DFT results

Co1 Cu4 Ni1 Sn2 (Amm2, orthorhombic), ε = +2.4% along [001], all other strain components zero by SevenNet-l3i5 (machine-learned potential) => strain energy per atom 4.145 meV per atom, longitudinal stress in uniaxial tension (+) or compression (−) 3.888 GPa
Ba4 O6 Pd1 (R$\bar{3}$c, rhombohedral), (10$\bar{1}$0) in-plane biaxial strain of +1.6% by HSE06@PBE => calculated minimum direct band gap 2.883 eV
TiO2 (P3221) by MACE-MPA-0+D3(BJ) (machine-learned potential) => ΔH$_f$ -3.09 eV per atom; vs experimental value: TiO2 (rutile, P42/mnm): formation enthalpy = -945 kJ/mol (298.15 K)
delta-TiH2 (Fm-3m) by DFT (PBE) => a 4.422 angstrom, calculated density 3.831 g/cm3, average nearest-neighbor distance 1.915 angstrom, minimum distance from Ti to its nearest neighbors 1.915 angstrom, longest Ti–neighbour distance in the first coordination sphere 1.915 angstrom; vs experimental value: a = 4.465 Å (diffraction), density = 3.752 g/cm³ (fcc)